Simulation summary

At the r²SCAN+U and r²SCAN level, Ni$_2$Sc$_2$O$_7$ (space group Fd-3m, #227) shows a frequency of the most intense Raman mode of 541 1/cm, a percent area of the most intense Raman band of 41, a scattering efficiency of the strongest Raman line of 4600 ×10⁻⁹ per cm per sr, a total Raman efficiency S$_{tot}$ of 11000 ×10⁻⁹ per cm per sr and a mean ε$_∞$ of 10.33.
At the DFT (r2SCAN) level, CaGa4O7 (space group C2/c) shows a frequency of the most intense Raman mode of 539 1/cm, a percent area of the most intense Raman band of 37, a scattering efficiency of the strongest Raman line of 62 ×10⁻⁹ per cm per sr, a total Raman efficiency S$_{tot}$ of 170 ×10⁻⁹ per cm per sr and a mean ε$_∞$ of 3.15.
According to DFT (r2SCAN), MgAu$_2$(SO$_4$)$_4$ (space group Fdd2, #43) has a frequency of the most intense Raman mode of 1234 1/cm, a percent area of the most intense Raman band of 20, a scattering efficiency of the strongest Raman line of 740 ×10⁻⁹ per cm per sr, a total Raman efficiency S$_{tot}$ of 3600 ×10⁻⁹ per cm per sr and a mean ε$_∞$ of 3.20.
According to DFT (r2SCAN), Sn$_3$GeO$_5$ (space group P2$_1$, #4) has a frequency of the most intense Raman mode of 188 1/cm, a percent area of the most intense Raman band of 20, a scattering efficiency of the strongest Raman line of 860 ×10⁻⁹ per cm per sr, a total Raman efficiency S$_{tot}$ of 4400 ×10⁻⁹ per cm per sr and a mean ε$_∞$ of 5.50.
According to DFT (r2SCAN), Ca$_2$GeP$_2$ (space group Cmc2$_1$, #36) has a frequency of the most intense Raman mode of 204 1/cm, a percent area of the most intense Raman band of 13, a scattering efficiency of the strongest Raman line of 4100 ×10⁻⁹ per cm per sr, a total Raman efficiency S$_{tot}$ of 32000 ×10⁻⁹ per cm per sr and a mean ε$_∞$ of 11.14.
According to DFT (r2SCAN), K2TiF6 (space group P-3m1) has a frequency of the most intense Raman mode of 605 1/cm, a percent area of the most intense Raman band of 42, a scattering efficiency of the strongest Raman line of 53 ×10⁻⁹ per cm per sr, a total Raman efficiency S$_{tot}$ of 130 ×10⁻⁹ per cm per sr and a mean ε$_∞$ of 2.24.
When Sr2TiO4 (I4/mmm) is measured, the electronic permittivity is 4.5 (powder, infrared reflectivity fit). According to DFT (r2SCAN), Sr$_2$TiO$_4$ (space group P2$_1$/c, #14) has a frequency of the most intense Raman mode of 778 1/cm, a percent area of the most intense Raman band of 30, a scattering efficiency of the strongest Raman line of 100 ×10⁻⁹ per cm per sr, a total Raman efficiency S$_{tot}$ of 340 ×10⁻⁹ per cm per sr and a mean ε$_∞$ of 3.46.
At the DFT (r2SCAN) level, La2CuSbS5 (space group Ima2) shows a frequency of the most intense Raman mode of 332 1/cm, a percent area of the most intense Raman band of 16, a scattering efficiency of the strongest Raman line of 6000 ×10⁻⁹ per cm per sr, a total Raman efficiency S$_{tot}$ of 37000 ×10⁻⁹ per cm per sr and a mean ε$_∞$ of 9.72.
According to DFT (r2SCAN), BaNb4O11 (space group P6322) has a frequency of the most intense Raman mode of 126 1/cm, a percent area of the most intense Raman band of 29, a scattering efficiency of the strongest Raman line of 570 ×10⁻⁹ per cm per sr, a total Raman efficiency S$_{tot}$ of 2000 ×10⁻⁹ per cm per sr and a mean ε$_∞$ of 5.72.
According to DFT (r2SCAN), Heusler ScPt$_2$In has a frequency of the most intense Raman mode of 60 1/cm.
According to r²SCAN+rVV10 and r²SCAN, Ba$_5$Sb$_4$ (space group Cmce, #64) has a frequency of the most intense Raman mode of 158 1/cm, a percent area of the most intense Raman band of 25, a scattering efficiency of the strongest Raman line of 18000 ×10⁻⁹ per cm per sr, a total Raman efficiency S$_{tot}$ of 71000 ×10⁻⁹ per cm per sr and a mean ε$_∞$ of 9.68.
At the r²SCAN+rVV10 and r²SCAN level, α-GeSe shows a frequency of the most intense Raman mode of 180 1/cm, a percent area of the most intense Raman band of 40, a scattering efficiency of the strongest Raman line of 31000 ×10⁻⁹ per cm per sr, a total Raman efficiency S$_{tot}$ of 77000 ×10⁻⁹ per cm per sr and a mean ε$_∞$ of 12.69.
At the r²SCAN+rVV10 and r²SCAN level, BiAsN (space group Cm, #8) shows a frequency of the most intense Raman mode of 214 1/cm, a percent area of the most intense Raman band of 35, a scattering efficiency of the strongest Raman line of 14000 ×10⁻⁹ per cm per sr, a total Raman efficiency S$_{tot}$ of 40000 ×10⁻⁹ per cm per sr and a mean ε$_∞$ of 10.05.
According to DFT (r2SCAN), itsiite (Ba$_2$CaSi$_4$B$_2$O$_{14}$) has a frequency of the most intense Raman mode of 1052 1/cm, a percent area of the most intense Raman band of 10, a scattering efficiency of the strongest Raman line of 11 ×10⁻⁹ per cm per sr, a total Raman efficiency S$_{tot}$ of 100 ×10⁻⁹ per cm per sr and a mean ε$_∞$ of 2.67.
At the DFT (r2SCAN) level, Ba$_5$(BO$_3$)$_3$Cl (space group C222$_1$, #20) shows a frequency of the most intense Raman mode of 245 1/cm, a percent area of the most intense Raman band of 13, a scattering efficiency of the strongest Raman line of 17 ×10⁻⁹ per cm per sr, a total Raman efficiency S$_{tot}$ of 140 ×10⁻⁹ per cm per sr and a mean ε$_∞$ of 3.09.
According to r²SCAN+rVV10 and r²SCAN, Tl$_3$NbS$_4$ (space group I-43m, #217) has a frequency of the most intense Raman mode of 156 1/cm, a percent area of the most intense Raman band of 83, a scattering efficiency of the strongest Raman line of 8800 ×10⁻⁹ per cm per sr, a total Raman efficiency S$_{tot}$ of 11000 ×10⁻⁹ per cm per sr and a mean ε$_∞$ of 6.71.
According to r²SCAN+rVV10 and r²SCAN, 1T-ZrSe2 (space group P-3m1) has a frequency of the most intense Raman mode of 195 1/cm, a percent area of the most intense Raman band of 87, a scattering efficiency of the strongest Raman line of 11000 ×10⁻⁹ per cm per sr, a total Raman efficiency S$_{tot}$ of 12000 ×10⁻⁹ per cm per sr and a mean ε$_∞$ of 10.63.
According to DFT (r2SCAN), YAs$_3$O$_9$ (space group Cc, #9) has a frequency of the most intense Raman mode of 975 1/cm, a percent area of the most intense Raman band of 23, a scattering efficiency of the strongest Raman line of 120 ×10⁻⁹ per cm per sr, a total Raman efficiency S$_{tot}$ of 540 ×10⁻⁹ per cm per sr and a mean ε$_∞$ of 2.77.
At the DFT (r2SCAN) level, BaAu$_2$F$_8$ (space group I-4, #82) shows a frequency of the most intense Raman mode of 582 1/cm, a percent area of the most intense Raman band of 16, a scattering efficiency of the strongest Raman line of 100 ×10⁻⁹ per cm per sr, a total Raman efficiency S$_{tot}$ of 650 ×10⁻⁹ per cm per sr and a mean ε$_∞$ of 2.59.
At the DFT (r2SCAN) level, Pb2TiO(SeO3)2ClF (space group P21) shows a frequency of the most intense Raman mode of 816 1/cm, a percent area of the most intense Raman band of 11, a scattering efficiency of the strongest Raman line of 230 ×10⁻⁹ per cm per sr, a total Raman efficiency S$_{tot}$ of 2000 ×10⁻⁹ per cm per sr and a mean ε$_∞$ of 4.26.
According to r²SCAN+rVV10 and r²SCAN, Al$_4$Sb$_3$As (space group P-43m, #215) has a frequency of the most intense Raman mode of 326 1/cm, a percent area of the most intense Raman band of 65, a scattering efficiency of the strongest Raman line of 1600 ×10⁻⁹ per cm per sr, a total Raman efficiency S$_{tot}$ of 2400 ×10⁻⁹ per cm per sr and a mean ε$_∞$ of 9.79.
According to r²SCAN+rVV10 and r²SCAN, 3R-WSe$_2$ (space group R3m, #160) has a frequency of the most intense Raman mode of 255 1/cm, a percent area of the most intense Raman band of 75, a scattering efficiency of the strongest Raman line of 2800 ×10⁻⁹ per cm per sr, a total Raman efficiency S$_{tot}$ of 3800 ×10⁻⁹ per cm per sr and a mean ε$_∞$ of 11.69.
According to DFT (r2SCAN), CaAg$_2$O$_4$ (space group I4$_1$/a, #88) has a frequency of the most intense Raman mode of 472 1/cm, a percent area of the most intense Raman band of 64, a scattering efficiency of the strongest Raman line of 5800 ×10⁻⁹ per cm per sr, a total Raman efficiency S$_{tot}$ of 8900 ×10⁻⁹ per cm per sr and a mean ε$_∞$ of 7.41.
According to DFT (r2SCAN), Pr$_3$Si$_2$O$_7$Cl$_3$ (space group P2$_1$, #4) has a frequency of the most intense Raman mode of 375 1/cm, a percent area of the most intense Raman band of 7, a scattering efficiency of the strongest Raman line of 15 ×10⁻⁹ per cm per sr, a total Raman efficiency S$_{tot}$ of 220 ×10⁻⁹ per cm per sr and a mean ε$_∞$ of 3.57.
According to DFT (r2SCAN), Ba$_3$Sr$_9$Al$_4$O$_{16}$F$_4$ (space group P422, #89) has a frequency of the most intense Raman mode of 678 1/cm, a percent area of the most intense Raman band of 21, a scattering efficiency of the strongest Raman line of 13 ×10⁻⁹ per cm per sr, a total Raman efficiency S$_{tot}$ of 62 ×10⁻⁹ per cm per sr and a mean ε$_∞$ of 3.28.
At the DFT (r2SCAN) level, hexagonal close-packed Zn shows a frequency of the most intense Raman mode of 80 1/cm.
According to DFT (r2SCAN), Ga4SnS7 (space group Pc) has a frequency of the most intense Raman mode of 267 1/cm, a percent area of the most intense Raman band of 24, a scattering efficiency of the strongest Raman line of 790 ×10⁻⁹ per cm per sr, a total Raman efficiency S$_{tot}$ of 3300 ×10⁻⁹ per cm per sr and a mean ε$_∞$ of 5.55.
According to DFT (r2SCAN), Cu$_2$AlBS$_4$ (space group I-4, #82) has a frequency of the most intense Raman mode of 341 1/cm, a percent area of the most intense Raman band of 32, a scattering efficiency of the strongest Raman line of 460 ×10⁻⁹ per cm per sr, a total Raman efficiency S$_{tot}$ of 1400 ×10⁻⁹ per cm per sr and a mean ε$_∞$ of 6.79.
According to DFT (r2SCAN), TlBiP$_2$S$_6$ (space group P2$_1$, #4) has a frequency of the most intense Raman mode of 68 1/cm, a percent area of the most intense Raman band of 15, a scattering efficiency of the strongest Raman line of 2400 ×10⁻⁹ per cm per sr, a total Raman efficiency S$_{tot}$ of 16000 ×10⁻⁹ per cm per sr and a mean ε$_∞$ of 6.58.
At the DFT (r2SCAN) level, LaSb$_3$O$_9$ (space group Cmcm, #63) shows a frequency of the most intense Raman mode of 269 1/cm, a percent area of the most intense Raman band of 25, a scattering efficiency of the strongest Raman line of 130 ×10⁻⁹ per cm per sr, a total Raman efficiency S$_{tot}$ of 530 ×10⁻⁹ per cm per sr and a mean ε$_∞$ of 3.92.
At the r²SCAN+rVV10 and r²SCAN level, Si$_2$Te$_3$S (space group Cm, #8) shows a frequency of the most intense Raman mode of 146 1/cm, a percent area of the most intense Raman band of 34, a scattering efficiency of the strongest Raman line of 6500 ×10⁻⁹ per cm per sr, a total Raman efficiency S$_{tot}$ of 19000 ×10⁻⁹ per cm per sr and a mean ε$_∞$ of 6.21.
At the r²SCAN+rVV10 level, CdPo (space group F-43m, #216) shows a frequency of the most intense Raman mode of 124 1/cm.